Computed values

At the PBEsol level, MgCdHg2Se4 in #160 (R3m order with 20% unlike pairs) shows a volume per atom of 28 A^3/atom. At the PET-OMat-S (machine-learned potential) level, WFe5 in #189 shows a volume per atom of 11 A^3/atom. At the HSE06 level, barium platinate in #194 shows a volume per atom of 15 A^3/atom. According to PET-MAD-S 1.6 (machine-learned potential), Hf2NbC2N in Imm2 has a volume per atom of 12 A^3/atom. At the PET-OMat-S (machine-learned potential) level, Cu4InSn2Sb in #25 shows a volume per atom of 19 A^3/atom. At the r2SCAN+rVV10 level, GeSeTe in #156 shows a volume per atom of 24 A^3/atom. According to vdW-DF-cx, VNb2TaSi4 in #47 (at 12 GPa) has a volume per atom of 14 A^3/atom. At the r2SCAN+D3(BJ) level, C28H24N2O4S4 in P-1 (at 1 GPa) shows a volume per atom of 9 A^3/atom. Measurements on C28H24N2O4S4 (P-1) at ambient pressure find a volume of 10.78 Å³/atom (296 K, diffraction).